Calculated properties

With DFT (r2SCAN), we obtain for NbSi₂C₃ in I4̄m2 a ΔH_f of 0.01 eV atom⁻¹. With DFT (r2SCAN), we obtain for NaLiCd₂I₆ in Cm a ΔH_f of -1.13 eV atom⁻¹. Calculations on Ta2ZrWC2 in P3m1 (on the lattice of Ta2NbWC2) with DFT (PBEsol) yield a bulk resistivity at room temperature of 48.8 μΩ-cm. With TM, we obtain for Al2InP3 in P6322 a cell volume per atom of 17.4 Å^3/atom. Calculations on B₁₂SiC in R3m with PET-OMat-S (machine-learned potential) yield a cell volume per atom of 8.1 Å^3/atom. Calculations on Cu₃AsTe₂Se₂ in C2 (+2% uniaxial deformation along [001]) with SevenNet-l3i5 (machine-learned potential) yield a strain energy per atom of 0.786 meV atom⁻¹ and an applied uniaxial stress (σ > 0 for tension) of 0.536 GPa. With mBEEF, we obtain for MoF3 in R-3c (remark: not the ground state) a ΔH_f of -2.54 eV atom⁻¹. With PET-OMat-S (machine-learned potential), we obtain for BaSi2 in P4332 (-2.4% biaxial strain in the (001) plane) a strain energy per atom of 6.538 meV atom⁻¹ and a ⟨σ_∥⟩ (tension positive) of -1.737 GPa. With DFT (PBEsol), we obtain for InGa4N2As3 in R3m a cell volume per atom of 18.8 Å^3/atom. With DFT (PBEsol), we obtain for SbTe₅ in P2/m (under biaxial strain of +1% in the (001) plane) a cell volume per atom of 31.4 Å^3/atom. With PET-OMAD-S (machine-learned potential), we obtain for Ca₂MgPd₂ in Immm (under biaxial strain of +2.4% in the (001) plane) (remark: without LO-TO splitting) a maximum zone-center phonon frequency (no LO-TO splitting) of 257 cm-1. Calculations on ZrTa₇ in P4/mmm with r2SCAN+rVV10 yield a near-Fermi-level density of states (DOS, window half-width ≈ 0.2 eV) of 1.409 states/eV per atom. Calculations on Cd₃Mn₂SeTe₄ in I4̄m2 with r2SCAN+rVV10 (remark: not the ground state) yield a ΔH_f of -0.58 eV atom⁻¹. With DFT (PBEsol), we obtain for BaLaN in P4/nmm a ΔH_f of -0.78 eV atom⁻¹. With DFT (PBEsol), we obtain for TiWNiAl in F-43m a calculated energy gap of 0.00 eV. With DFT (PBEsol), we obtain for gallium antimonate (GaSbO₄) in F4̄3m a lowest zone-centre optic mode frequency (negative when imaginary) of -136.0 cm-1, a mean electronic dielectric constant ε_∞ of 2.604, a mean long-wavelength refractive index of 1.614 and an optical birefringence (extraordinary minus ordinary) of 0.000. With PET-OMAD-S (machine-learned potential), we obtain for LiAgIn₂Te₄ in I4̄ a ΔH_f of -0.40 eV atom⁻¹. Calculations on TaNb₂C₃ in P6̄2c with DFT (PBEsol) yield a calculated energy gap of 0.00 eV. Calculations on SRO (SrRuO₃) in I4/mcm (+1% uniaxial deformation along [001]) with MACE-MPA-0 (machine-learned potential) (remark: without LO-TO splitting) yield a maximum zone-center phonon frequency (no LO-TO splitting) of 589 cm-1. Calculations on In₂Al₃AsBi₄ in R3m with DFT (r2SCAN) yield an a-axis length of 4.509 angstrom, a lattice parameter c of 55.61 angstrom, a density of 6.213 g/cm3 and an average nearest-neighbor distance ⟨d_NN⟩ of 2.733 angstrom. With TM, we obtain for Zr2N in I41/amd a near-Fermi-level density of states (DOS, window half-width ≈ 0.2 eV) of 0.415 states/eV per atom. With DFT (r2SCAN), we obtain for Rh₄GaAlSn₂ in Pmmm (remark: without LO-TO splitting) a maximum zone-center phonon frequency (no LO-TO splitting) of 277 cm-1. With hybrid DFT (HSE06), we obtain for Mg₂CdZnO₄ in P4̄m2 (+1% [001] uniaxial strain, lateral dimensions fixed) a calculated energy gap of 2.89 eV. Calculations on BaIrZn₃ in I4mm with vdW-DF yield a near-Fermi-level density of states (DOS, window half-width ≈ 0.2 eV) of 0.451 states/eV per atom. Calculations on LuZnPO in R3̄m with DFT (PBEsol) yield a single-crystal elastic constant C13 of 61.20 GPa, a single-crystal elastic constant C33 of 203.8 GPa, a single-crystal elastic constant C44 of 58.18 GPa, a Poisson's ratio (Hill) of 0.269, a polycrystalline longitudinal elastic wave velocity v_l of 5.040 km s⁻¹ and a S-wave velocity of the polycrystalline material of 2.835 km s⁻¹. Calculations on Ni7Cu in Fm-3m with PBEsol+SOC yield a maximum site-projected spin moment of 0.588 μ_B and a magnitude of the largest atomic orbital magnetic moment of 0.047 μ_B. Calculations on wurtzite InSb in P63mc with TASK yield a calculated energy gap of 0.29 eV. Experimentally, InSb (ZnS type, F-43m) has a band gap of 0.17 eV (298 K). Calculations on antiperovskite tetracobalt nitride (under biaxial strain of +1.6% in the (001) plane) with r2SCAN+rVV10 yield a near-Fermi-level density of states (DOS, window half-width ≈ 0.2 eV) of 0.953 states/eV per atom, a spin polarization near E_F of -79.31 %, a maximum site-projected spin moment of 2.109 μ_B, a strain energy per atom of 7.320 meV atom⁻¹ and a ⟨σ_∥⟩ (tension positive) of 7.139 GPa. When Co4N (Pm-3m) is measured, the ordered moment is 1.43 μB (film, for Co, 300 K, XMCD). With DFT (r2SCAN), we obtain for Ba₂ScAsS₅O in I4mm a ΔH_f of -1.61 eV atom⁻¹. With DFT (PBEsol), we obtain for MgBi₂O₆ in P3̄1m a cell volume per atom of 12.9 Å^3/atom. With DFT (r2SCAN), we obtain for BaYCuSe₃ in Cmcm a lowest zone-centre optic mode frequency (negative when imaginary) of 49.84 cm-1, a lattice thermal conductivity (κ_xx + κ_yy + κ_zz)/3 at room temperature of 1.891 W m⁻¹ K⁻¹ and an orientation-averaged phonon thermal conductivity at room temperature for isotopically pure material of 1.906 W m⁻¹ K⁻¹. With DFT (PBEsol), we obtain for AgCuZnAl in P4mm a cell volume per atom of 14.0 Å^3/atom.